How well do first-principles methods describe MoBr3 (Pmmn)?

Volume: calculated: PBE0 37.46 Å³/atom; LAK 30.85 Å³/atom; r2SCAN+rVV10 28.68 Å³/atom; HSEsol 31.1 Å³/atom; r2SCAN0 31.94 Å³/atom; HSE06 37.39 Å³/atom; LDA 25.69 Å³/atom; BEEF-vdW 33.01 Å³/atom; r2SCAN 31.34 Å³/atom; r2SCAN+U+rVV10 29.9 Å³/atom; rev-vdW-DF2 28.34 Å³/atom; SCAN 30.6 Å³/atom; PBEsol 29.8 Å³/atom; PBE 37.31 Å³/atom | expt.: 28.70 Å³/atom (298 K, diffraction)